Computed values

InAlS3 (R3c) by r2SCAN -> volume 19.6 Å³/atom
InAs, (110) film, about 9 Å thick, with N for the outermost As by PBE -> electron affinity 4.61 eV
Se₄SnTi (C2/m), 2D sheet, 1-layer-thick film by r²SCAN+rVV10 -> density of states within about 0.2 eV of the Fermi level 0.195 states/eV per atom
HgIn₂ (I4/mmm) by PBEsol (remark: doubtful) -> lattice constant a 3.424 Å, lattice constant c 12.61 Å
NbW2MoS8 (P3m1), neutral S vacancy (site 3 of 8), 36-atom cell, from the pure elements by PBE+rVV10L (remark: doubtful: it includes the strain energy of another functional's geometry) -> formation energy 2.45 eV
KMo3Se3 (P63/m), Cl substituting for Se, 1 in 12 by r²SCAN+D3(BJ)-ATM (remark: doubtful) -> substitution energy 0.52 eV
B33 ZrNi (Cmcm), (001) surface, 10.1 Å film by PBE -> density of states within about 0.2 eV of the Fermi level 0.850 states/eV per atom
B31 nickel monosilicide, (100) face, 7.7 Å thick film by r²SCAN+rVV10 -> calculated band gap 0.00 eV [lab value: bulk NiSi (Pnma): band gap 0 eV (metallic, no gap)]
SnO (Pmn21), sheet, 3 layers by PBE+D3(BJ) -> cleavage energy 0.42 J/m2
BrIPb (P3m1), 2D sheet, thickness of 2 layers by LDA (remark: doubtful) -> ionization potential 6.38 eV
BiSb₃Se₂Te₄ (Cm), 2D sheet, thickness of 2 layers by HSE06 (remark: doubtful) -> ionization potential 4.92 eV
MoS₃SeW (Cm), 2D sheet, thickness of 2 layers by LDA (remark: doubtful) -> ionization potential 5.87 eV
orthorhombic nickel monogermanide (Pnma), (010) face, 3.5 Å thick film by PBE -> work function 4.84 eV
CdBiS2Br (C2/m) by HSE03 -> calculated smallest direct gap 2.362 eV
elemental silicon-I by r2SCAN -> shear modulus (Hill average) 68.20 GPa, Young's modulus (Hill average) 165.6 GPa, elastic constant C11 167.0 GPa, elastic constant C12 61.17 GPa, elastic constant C44 80.82 GPa, Poisson's ratio (Hill average) 0.214 [lab value: shear modulus 66.5 GPa, Young's modulus 169 GPa (along cantilever length), C11 167 GPa, C12 65.23 GPa (single crystal, 298 K), C44 79.6 GPa (single crystal, 298 K, adiabatic), Poisson's ratio 0.28 (diamond cubic, 300 K, (100) orientation)]
Hg₂PbSe₆Zn₃ (Cm) by PBE -> lattice constant a 15.32 Å, lattice constant b 4.165 Å, lattice constant c 11.26 Å
MgO (magnesia) (Fm3̄m), neutral magnesium-site vacancy, 32-atom simulation cell by PBEsol (remark: doubtful: the moment doesn't fit the electron count, so bands are partly filled on this k-mesh) -> net spin moment of the cell 1.755 μB, largest spin moment on one atom 0.137 μB
Al₃AsP₂ (Imm2), (100) face, 11.8 Å thick film by PBE -> ionization potential 5.58 eV
Al₆GaInN₈ (Pm), neutral nitrogen-site vacancy (site 4 of 8), pure-element reservoirs, 32-atom supercell by PBE (remark: doubtful: it includes the strain energy of another functional's geometry) -> formation energy 3.97 eV
AsCu₂ (P4/nmm) by PBE+D3(BJ) -> density of states within about 0.2 eV of the Fermi level 0.355 states/eV per atom
Au₂O₃ (digold trioxide) (Fdd2), (010) face, 6.5 Å thick film by PBEsol (remark: doubtful: it includes the strain energy of another functional's geometry) -> surface energy 1.52 J/m2
KAgO2 (P21/c), (010) surface, 7.4 Å film by MACE-MPA-0 (machine-learned potential) -> surface energy 0.51 J/m2
K₆MnO₄ (P6₃mc) by PBEsol -> lattice constant a 8.488 Å, lattice constant c 6.531 Å
Hf₂Se₆V (C2/m) by PBE+D3(BJ) -> lattice constant a 13.52 Å, lattice constant b 3.598 Å, lattice constant c 8.627 Å, density 7.276 g/cm³, mean distance to the nearest neighbour 2.583 Å, β of the conventional cell 106.5 °